Computed values

compound	space group	system	functional	remark	calculated band gap [eV]	experiment
GeSb2SeTe3	-	sheet	HSE06@PBE	doubtful: the step to a band edge, which was taken from another method's bands, may not hold here	0.65	-
AlLa	Pm$\bar{3}$m, No. 221	-	rev-vdW-DF2	-	0.00	AlLa (Cmcm): band gap = 0 eV (a metal, no gap)
InGaAl2N4	P3m1	-	GW (G0W0 from PBEsol)	-	2.03	-
low quartz (SiO$_2$)	-	-	HSE06@PBE	-	7.53	band gap = 9.0 eV (quartz, approximate)